DFT results

[r2SCAN] Bi₂Hg₃S₂Cl₈ (C2/m, monoclinic): lattice constant a = 13.093 Å, lattice constant b = 7.490 Å, lattice constant c = 9.389 Å, cell angle β = 116.99 degrees; vs measured: a = 12.938, b = 7.383, c = 9.261 Å (on the paper's own axes)
[DD-r²SCANH with spin-orbit coupling] weissbergite (TlSbS₂) (P1̄, triclinic), after r2SCAN+rVV10 structural relaxation: calculated least direct gap = 1.97 eV; vs measured: smallest direct gap 1.69 eV (300 K, reflectivity)